DFT results

compound; space group; functional; result; expt.
monoclinic Na2Ca2NpO6; C2/m, monoclinic; r2SCAN+U; theoretical bandgap 3.03 eV; -
tetragonal Y3Ni2Cu; P4/mmm, tetragonal; r2SCAN; "Bader volume averaged over Y sites 16.0 Å³; Bader volume averaged over Ni sites 23.1 Å³; Bader volume averaged over Cu sites 23.7 Å³"; -
wurtzite-stannite copper cadmium germanium sulfide; Pmn21, orthorhombic; HSE06; theoretical bandgap 1.68 eV; band gap 2.05 eV (orthorhombic wurtzite-like, quoted from earlier experiment)
triclinic Na3LiWO5; P-1, triclinic; r2SCAN; "m*_DOS (electrons) 7.8 m_e; effective conduction band density of states (300 K) 5.5e+20 cm⁻³; energy separation to the next conduction band 0.03 eV; hole effective mass mp* 4.7 m_e; density-of-states mass md* for holes 8.8 m_e; VB effective density of states at 300 K 6.5e+20 cm⁻³"; -
orthorhombic Y2Co2Zn; Immm, orthorhombic; r2SCAN; "Bader volume averaged over Y sites 16.6 Å³; Bader volume averaged over Co sites 20.1 Å³; Bader volume averaged over Zn sites 19.6 Å³"; -
trigonal LiTlTcF6; P-31c, trigonal; HSE06; theoretical lowest direct bandgap 4.25 eV; -
tetragonal LaY(AsO4)2; I-4, tetragonal; r2SCAN; atomic volume 12.5 Å³ per atom; -
monoclinic Sc2CuAuSn2; Pm, monoclinic; r2SCAN; "average Bader charge of Sc 1.60 e; average Bader charge of Cu -0.92 e; average Bader charge of Au -1.64 e; average Bader charge of Sn -0.32 e"; -